| compound | symmetry | case | theory | remark | result | experimental value |
|---|---|---|---|---|---|---|
| Mg3Zn2O5 | I4/mmm | (110) surface, 6.4 Å film | DFT (PBEsol) | - | ionization potential 4.72 eV | - |
| Ti2BSn | P63/mmc, No. 194 | - | SCAN | - | mean density of states in a window of roughly ±0.4 eV centred on EF 0.350 states/eV per atom | - |
| germanium(IV) sulfide (10-11) | P3221, No. 154 | 8.0 Å film | DFT (PBEsol) | - | ionization potential 6.28 eV | - |
| L12 TiCo3 | - | - | DFT (PBEsol) | - | magnetic moment per atom 0.59 μB/atom | - |
| TaSiC2 (11-20) | R3m, No. 160 | 8.0 Å film | DFT (r2SCAN) | doubtful: it includes the strain energy of another functional's geometry | surface energy γ 1.96 J/m² | - |
| AsSbSe3 | Pnma, No. 62 | substitutional Mg on the Sb site, 1 in 8 | rVV10 | - | lattice constant a 13.06 Å; cell length b 3.921 Å; cell length c 10.58 Å; mean distance between the dopant and its 5 nearest neighbours 2.745 Å; volumetric strain based on volume per atom -0.964 % | - |
| ordered Mg2.5Zn2.5Au | Pm, No. 6 | - | DFT (PBE) | - | V/N 18.3 Å^3/atom | - |
| C11b TaNi2 (110) | - | 6.7 Å film | DFT (PBEsol) | - | electron work function 4.35 eV | - |
| palladium platinum germanide (Pd4Pt2Ge3) | Amm2, No. 38 | - | DFT (PBEsol) | doubtful: it includes the strain energy of another functional's geometry | ΔH_mix relative to Pt2Ge (P-62m) and Pd2Ge (P-62m) -29.65 meV/atom | - |
| hexagonal trisodium antimonide (0001) | - | 4.8 Å film | DFT (PBE) | - | calculated lowest direct bandgap 0.561 eV | Na3Sb (hexagonal, Na3As type, P63/mmc): band gap 1.1 eV (n-type) |
| B1 niobium(IV) carbide (001) | - | 4.4 Å film | DFT (r2SCAN) | - | average nearest-neighbour interatomic distance 2.128 Å; film thickness measured between the outermost atomic centers 2.233 Å; minimum atomic pair distance r_min 2.128 Å | - |
| In3GaSe3S | P3m1, No. 156 | substitutional Hg on the Ga site, 1 in 4 | PBE+D3(BJ) | - | lattice constant a 3.960 Å; cell length c 16.31 Å; mean distance between the dopant and its 4 nearest neighbours 2.709 Å; volumetric strain based on volume per atom 0.411 % | - |
| CuAl2SiN4 | P-6m2 | - | DFT (PBEsol) | - | bulk modulus 211 GPa | - |
| wolframite-type scandium orthotantalate | P2/c, No. 13 | - | DFT (PBE) | - | V/N 11.9 Å^3/atom | - |
| FeCo4 intermetallic | I4/mmm, No. 139 | - | DFT (PBEsol) | without LO-TO splitting | highest Γ-point phonon frequency 299 1/cm | - |
| magnesium silicon nitride (11-20) | R-3m, No. 166 | 8.5 Å film | DFT (PBEsol) | - | calculated E_gap 2.40 eV | bulk MgSiN2 (Pna21): band gap 5.6 eV (X-ray emission and absorption) |
| cadmium indium aluminum oxide (CdInAlO4) | R3m, No. 160 | - | DFT (PBE) | - | lattice constant a 3.355 Å; cell length c 27.24 Å; crystallographic density Dx 5.970 g cm⁻³; average nearest-neighbour interatomic distance 2.017 Å; minimum atomic pair distance r_min 1.859 Å | - |
| zincblende boron monophosphide (110) | - | 8.0 Å film | DFT-LDA | - | ionization potential 5.86 eV | - |
| CdI2-type platinum(IV) selenide | - | sheet, 2 layers | optB88-vdW | doubtful: it includes the strain energy of another functional's geometry | cleavage energy Ecl 0.38 J/m² | - |
| BN | P-6m2 | neutral B vacancy (site 2 of 2), 48-atom cell | DFT (r2SCAN) | - | calculated largest eigenvalue gap in the neighborhood of the Fermi level 2.853 eV; calculated energy of the lowest unoccupied state relative to the highest occupied state 0.000 eV | undoped BN (P-6m2): optical gap 6.04 eV (deep-UV cryogenic micro-photoluminescence of the exciton) |
| calcium telluride (CaTe2) | Pa-3, No. 205 | - | PBE0@PBE | - | calculated E_gap 3.36 eV | - |
| Al4TeSeS2 | P3m1, No. 156 | substitutional Hg on the Al site (site 1 of 4), 1 in 16 | DFT-LDA | doubtful: it includes the strain energy of another functional's geometry | substitution energy 1.39 eV | - |
| α-molybdic oxide | - | sheet, 2 layers | HSE06@PBE | - | calculated E_gap 3.26 eV | bulk MoO3 (Pnma): band gap 2.9 eV (direct) |
| ordered SnS1.75Se0.25 | Cm, No. 8 | sheet, 2 layers | PBE+D3(BJ) | doubtful | electron effective mass m* 0.39 m_e | - |
| ZnSiP2 | R3m | (11-20) surface, 5.7 Å film | DFT (PBEsol) | - | surface energy γ 0.78 J/m² | - |
| YAlO3 | R-3c | (11-20) surface, 8.0 Å film | PBE0@PBE | - | ionization potential 8.05 eV | - |
| Sb3GaSe2S2Te2 | Cm, No. 8 | - | DFT-LDA | doubtful: it includes the strain energy of another functional's geometry | ΔHf -0.23 eV per atom | - |
| ordered Hf0.5Zr0.5O2 (010) | P21/m, No. 11 | 7.1 Å film | HSE06@PBE | - | calculated lowest direct bandgap 5.450 eV | - |
| FeCo8Se4S4 | I4/mmm, No. 139 | - | PET-OMat-S (machine-learned potential) | - | bulk modulus 121 GPa | - |
| hafnium titanium nitride (HfTiN) | Cmmm, No. 65 | - | DFT (PBE) | - | ΔHf -1.29 eV per atom | - |
| potassium metal | - | (0001) film, about 8 Å thick | PBE+D3(BJ) | - | electron work function 2.38 eV | - |
| ordered Hf0.6Zr0.4N | C2/m, No. 12 | - | r2SCAN+rVV10 | - | mean density of states in a window of roughly ±0.4 eV centred on EF 0.301 states/eV per atom | - |